{"compound": "ZrPtSi", "space_group": "F-43m, #216", "system": "using the TiPtSi cell parameters", "method": "PBE", "incompressibility [GPa]": 247}
{"compound": "B20 CoSi", "space_group": "P213", "method": "r2SCAN", "incompressibility [GPa]": 245, "experiment": "bulk modulus 207 GPa"}
{"compound": "Cd2AsCl", "space_group": "R3m, #160", "method": "SevenNet-l3i5+D3(BJ) (machine-learned potential)", "remark": "doubtful: the cell is unstable against strain in DFT", "incompressibility [GPa]": 33}
{"compound": "Ge3SSe2", "space_group": "P-3m1, #164", "method": "PBE", "incompressibility [GPa]": 60}
{"compound": "Pb3SiGe4", "space_group": "P-43m", "system": "on the lattice of Sn3SiGe4", "method": "PET-MAD-S 1.6 (machine-learned potential)", "incompressibility [GPa]": 71}
{"compound": "Co2CuAl", "space_group": "P3m1, #156", "method": "EAM (force field)", "incompressibility [GPa]": 90}
{"compound": "CaPb2Bi2", "space_group": "P-3m1, #164", "method": "PET-OMAD-S (machine-learned potential)", "incompressibility [GPa]": 34}
{"compound": "BaI2 (barium diiodide)", "space_group": "P-62m, #189", "method": "PBEsol", "incompressibility [GPa]": 26}